Calculated properties

Compound & Space group & Case & Method & Remark & Result & expt. \\
\hline
orthorhombic Cs2PbO3 & Cmc2_1, #36 & Sb substitutional on Pb, 1-in-6 replacement & DFT (PBEsol) & doubtful & substitution energy -1.9 eV & - \\
orthorhombic Ga2Al3P2As3 & Imm2, #44 & (100) face, 5.9 Å slab & DFT (PBEsol) & - & average distance from each atom to its closest neighbor 2.398 Å; film thickness (nucleus to nucleus) 4.507 Å; minimum distance between any two atoms 2.343 Å & - \\
monoclinic InGaS3 & C2/m, #12 & (110) face, 11.0 Å slab & DFT (PBEsol) & - & surface formation energy 0.6 J/m2 & - \\
orthorhombic Sc2InN3 & Immm, #71 & C substitutional on N (site 1 of 2), in-plane biaxial strain of +2.4%, (001) orientation (pseudocubic {110}), 1-in-15 substitution & DFT (PBEsol) & - & lattice parameter a 3.297 Å; cell parameter along the b axis 4.648 Å; lattice constant c 9.452 Å; average nearest-neighbor distance at the 6-coordinate dopant site 2.296 Å; relative variation of the volume per atom -0.077 % & - \\
rhombohedral HfNCl (hafnium nitride chloride) & R-3m, #166 & neutral interstitial N, biaxially strained by +1.6% in the (0001) plane (ordered-cell indices), supercell of 24 atoms & PBE+D3(BJ) & - & displacement d_max of the most displaced host atom 0.909 Å & - \\
cubic NiSi2 (nickel disilicide) & Fm-3m, #225 & (111) face, 12.4 Å slab & SevenNet-l3i5 (machine-learned potential) & - & surface formation energy 1.0 J/m2 & - \\
trigonal In2PAs & P3m1, #156 & (11-20) face, 4.2 Å slab & DFT (PBEsol) & - & average distance from each atom to its closest neighbor 2.510 Å; film thickness (nucleus to nucleus) 2.783 Å; minimum distance between any two atoms 2.481 Å & - \\
orthorhombic SnGeO4 & Cmmm, #65 & - & HSE06@PBE & - & calculated largest energy gap near the Fermi level 2.767 eV; calculated energy separation between the highest filled and lowest empty states 2.767 eV & - \\
trigonal TaWN2 & P3m1, #156 & (11-20) face, 4.6 Å slab & DFT (PBE) & - & N(E) within ~0.2 eV of EF 0.374 states/eV per atom & - \\
rock-salt aluminum nitride & - & - & DFT (PBE) & - & volume 9 A^3/atom & AlN (P63mc): volume = 10.43 Å³/atom (diffraction) \\
orthorhombic TiSi (titanium monosilicide) & Cmmm, #65 & Zr substitutional on Ti, 1-in-16 replacement & DFT (PBE) & - & substitution energy 0.1 eV & - \\
Heusler TiRu2Al & Fm-3m, #225 & Li substitutional on Ru, 1-in-16 replacement & DFT (PBE) & doubtful & N(E) within ~0.4 eV of EF 0.631 states/eV per atom & - \\
monoclinic InGaSeTe & Cm, #8 & two-dimensional (2D) nanosheet, 3-layer & r2SCAN+D3(BJ) & doubtful & EA 4.6 eV & - \\
trigonal SnReS3Se & P3m1, #156 & W substitutional on Sn, 1-in-4 replacement & DFT-LDA & doubtful: it includes the strain energy of another functional's geometry & substitution energy -1.2 eV & - \\
tetragonal AlCu & P4/mmm, #123 & (110) face, 14.0 Å slab & DFT (PBEsol) & - & N(E) within ~0.2 eV of EF 0.343 states/eV per atom & - \\
Mo3WS4Se4 & - & two-dimensional (2D) nanosheet & DFT (PBEsol) & doubtful & EA 4.3 eV & - \\
trigonal Mg2GeO4 (magnesium orthogermanate) & P-3m1, #164 & N substitutional on O (site 1 of 2), 1-in-16 replacement & SCAN & - & total magnetic moment per cell 1 μB; maximum spin magnetic moment on a single atom 0.536 μB & - \\
3R-tantalum disulfide & - & two-dimensional (2D) nanosheet, 4-layer & PBE+D3(BJ) & - & energy of cleavage 0.6 J/m2 & - \\
PdNiAl3 & P3m1 & (11-20) surface, 4.1 Å film & DFT (PBE) & - & N(E) within ~0.2 eV of EF 0.550 states/eV per atom & - \\
monoclinic ScInN2 & C2/m, #12 & (100) face, 13.6 Å slab & DFT-LDA & - & EA 2.8 eV & - \\
tetragonal TlInTe2 & I4/mcm & (100) surface, 12.6 Å film & r2SCAN meta-GGA & - & average distance from each atom to its closest neighbor 3.011 Å; film thickness (nucleus to nucleus) 11.71 Å; minimum distance between any two atoms 2.805 Å & - \\
trigonal Cs3SbAsI9 & P3m1, #156 & - & DFT (PBEsol) & - & me* 0.22 m0 & - \\
nickeline (NiAs) & P63/mmc & (11-20) surface, 9.1 Å film & revPBE & doubtful: it includes the strain energy of another functional's geometry & surface formation energy 0.9 J/m2 & - \\
B12AsP & R3m & neutral B-on-P antisite, 56-atom cell, from the pure elements & r2SCAN+D3(BJ) & doubtful: it includes the strain energy of another functional's geometry & energy of formation 4.7 eV & - \\
zinc-blende GaP & F-43m & neutral H interstitial, 32-atom cell & DFT (PBE) & - & displacement d_max of the most displaced host atom 0.508 Å & - \\
Sr2SnBiP2 & P4mm & - & DFT (PBE) & - & volume 30 A^3/atom & - \\
InN & - & (110) film, about 11 Å thick, with Al for the outermost In & DFT (PBE) & - & calculated lowest direct band-gap energy E_dir 0.518 eV & - \\
Cu2ZnGeSe4 & I-4 & Ag substituting for Cu (site 1 of 2), 1 in 8 & DFT-LDA & - & lattice parameter a 5.549 Å; lattice constant c 10.92 Å; average nearest-neighbor distance at the 4-coordinate dopant site 2.526 Å; relative variation of the volume per atom 1.532 % & - \\
orthorhombic LuLaTe6 & Amm2, #38 & - & PBE+D3(BJ) & doubtful & N(E) within ~0.2 eV of EF 0.252 states/eV per atom & - \\
monoclinic Pt3S2Se4 & C2/m, #12 & neutral Se on the S site, periodic cell with 27 atoms & PBE+D3(BJ) & - & average outward relaxation of the first-neighbor shell around the defect 0.030 Å; displacement d_max of the most displaced host atom 0.037 Å & - \\
Mo2CuAl5 & P4/mmm & neutral B interstitial, 32-atom cell, from the pure elements & DFT (PBEsol) & - & energy of formation 0.8 eV & - \\
α-Ga2O3 & R-3c & (0001) surface, 4.5 Å film & optB86b-vdW & - & EA 4.0 eV & Ga2O3 (β): electron affinity = 4 eV (bulk) \\